r2SCAN+U gives spinel CdCo2O4 a bulk elastic modulus of 209 GPa.
r²SCAN gives Ta7B4C4 (space group Immm) a modulus of rigidity of 216 GPa and a Young modulus of 530 GPa.
r2SCAN+rVV10 predicts that Ga3O3(AsO4) (space group R3m) has a density ρ of 5.20 g/cc, an energy relative to competing phases of 26 meV atom⁻¹ and a crystal binding energy relative to isolated atoms of 4.76 eV/atom.
r2SCAN+U gives tetragonal CaCu2O4 (space group I41/a, no. 88) a modulus of rigidity of 59 GPa and a Young modulus of 153 GPa.
r²SCAN predicts that orthorhombic Al4Tb (space group Imma, no. 74) has a bulk elastic modulus of 83 GPa.
HISS predicts that tetragonal CuGa5Se8 (space group P-42m, no. 111) has a calculated Eg (HISS) of 1.88 eV and a calculated Eg^dir − Eg (HISS) of 0.09 eV.
r2SCAN+rVV10 predicts that beta-O2Se(010) has a γ_surf of 0.44 J/m².
HSEsol predicts that Y2ZrO5 (space group Pnma) has a calculated min. direct gap of 4.65 eV, a density ρ of 6.34 g/cc and an energy relative to competing phases of 23 meV atom⁻¹.
r²SCAN gives hexagonal HoMn6Sn6(10-11) (space group P6/mmm, no. 191) a vacuum work function of 4.36 eV.
r²SCAN predicts that rhombohedral Ba4O6Sn (space group R-3c, no. 167) has an E_form of -2.63 eV/atom.
Meep, on r2SCAN gives trigonal C2In2NbTi3 (space group P3m1, no. 156) a WGP extinction ratio at 365 nm of 29.8 dB and a WGP transmission T (λ = 365 nm) of 65 %.
r²SCAN predicts that IrGe (space group Pnma) has an E_form of -0.34 eV/atom. Experiment gives it a formation enthalpy of -66.21 kJ/mol (direct synthesis calorimetry).